{"compound": "AgNaTe", "space_group": "No. 216", "method": "HSE06", "theoretical band gap [eV]": 1.42}
{"compound": "MgBaO2", "space_group": "No. 63", "method": "PBEsol", "theoretical band gap [eV]": 3.21}
{"compound": "SrAlInSnO6", "space_group": "R3", "method": "evGW0@r²SCAN", "theoretical band gap [eV]": 4.21}
{"compound": "K2GeCl6", "space_group": "No. 87", "system": "+3% shear strain between [100] and [001]", "method": "HSE06", "theoretical band gap [eV]": 3.35}
{"compound": "TaLaCa2O6", "space_group": "No. 148", "method": "HSE06", "theoretical band gap [eV]": 5.36}
{"compound": "CsRbBr4", "space_group": "C2/m", "method": "HSE06", "theoretical band gap [eV]": 3.09}
{"compound": "Fr2ZnF5", "space_group": "P4/mmm", "system": "+1% uniaxial strain along [110]", "method": "optB88-vdW", "theoretical band gap [eV]": 0.00}
{"compound": "Zr4RhCu", "space_group": "Cmmm", "system": "on the lattice of Ti4RhCu", "method": "HSE06", "theoretical band gap [eV]": 0.00}
{"compound": "AlBeB", "space_group": "No. 216", "method": "HISS", "remark": "doubtful", "theoretical band gap [eV]": 0.38}
{"compound": "Zn6S3Se2Te", "space_group": "No. 156", "method": "HSE06", "theoretical band gap [eV]": 1.24}
{"compound": "Ti2Zn2Sn", "space_group": "Cmmm", "method": "HSE06", "theoretical band gap [eV]": 0.00}
{"compound": "ordered PbS0.6Se0.4", "space_group": "No. 166", "system": "-4.5% uniaxial strain along [0001], other dimensions held", "method": "HSE06", "theoretical band gap [eV]": 0.32}
{"compound": "In2NP", "space_group": "P3m1", "system": "-1.5% biaxial strain in the (0001) plane", "method": "HSE06", "theoretical band gap [eV]": 0.00}
{"compound": "AgBa2N", "space_group": "No. 160", "method": "SOGGA11-X", "theoretical band gap [eV]": 2.20}
{"compound": "NaScTe2", "space_group": "No. 160", "method": "r²SCAN", "theoretical band gap [eV]": 1.15, "measured": "NaScTe2 (R-3m): band gap = 1.2 eV (powder, optical absorption)"}
{"compound": "AgCuCa10", "space_group": "No. 139", "method": "HSE06", "theoretical band gap [eV]": 0.00}
{"compound": "CdS", "space_group": "No. 160", "system": "+2.25% biaxial strain in the (0001) plane, other dimensions held", "method": "DD-RSH-CAM", "theoretical band gap [eV]": 2.51, "measured": "unstrained CdS (wurtzite, zincblende): band gap = 2.42 eV (300 K, direct)"}
{"compound": "InAlGa4Ni6", "space_group": "No. 139", "method": "LDA", "theoretical band gap [eV]": 0.00}
{"compound": "InAlSi2S6", "space_group": "No. 8", "system": "+2.4% uniaxial strain along [100]", "method": "LDA", "theoretical band gap [eV]": 0.98}
{"compound": "ordered Cd0.5Zn0.5Te", "space_group": "No. 25", "system": "-2% biaxial strain in the (001) plane", "method": "GW (G0W0@r²SCAN)", "theoretical band gap [eV]": 1.91}
{"compound": "HfZr2Cu", "space_group": "P4/mmm", "method": "HISS", "theoretical band gap [eV]": 0.00}
{"compound": "MgCN2", "space_group": "R-3m", "system": "-2.4% uniaxial strain along [11-20]", "method": "PBEsol", "theoretical band gap [eV]": 3.47}
{"compound": "chalcopyrite ZnSiP2", "method": "HSE06", "theoretical band gap [eV]": 1.98, "measured": "band gap = 2.1 eV (chalcopyrite)"}
{"compound": "CuGa3As2Se2", "space_group": "P-4m2", "system": "at 4.5 GPa", "method": "SCAN0", "theoretical band gap [eV]": 2.17}
{"compound": "Al4Ru5IrMo2", "space_group": "No. 139", "method": "LDA", "theoretical band gap [eV]": 0.00}
{"compound": "Zr3Au6Fe2Co", "space_group": "C2/m", "method": "PBEsol", "theoretical band gap [eV]": 0.00}
{"compound": "CSi3", "space_group": "No. 160", "method": "HSE06", "theoretical band gap [eV]": 0.00}
{"compound": "scheelite-type WCaO4", "system": "+2% uniaxial strain along [001]", "method": "optB88-vdW", "theoretical band gap [eV]": 3.88}
{"compound": "Al2O3", "space_group": "No. 160", "system": "+3% biaxial strain in the (0001) plane", "method": "vdW-DF3-opt2", "theoretical band gap [eV]": 3.53, "measured": "unstrained Al2O3 (hR10, R-3c): band gap = 8.7 eV (ceramic, >99% purity)"}
{"compound": "HfAu4Zn3", "space_group": "P4/mmm", "method": "PBEsol", "theoretical band gap [eV]": 0.00}
{"compound": "In2Ge2O7", "space_group": "No. 12", "system": "at 12 GPa", "method": "LDA", "theoretical band gap [eV]": 2.51, "measured": "In2Ge2O7 (C2/m) at ambient pressure: band gap = 4.43 eV"}
{"compound": "GaZnNi", "space_group": "No. 74", "method": "SOGGA", "theoretical band gap [eV]": 0.00}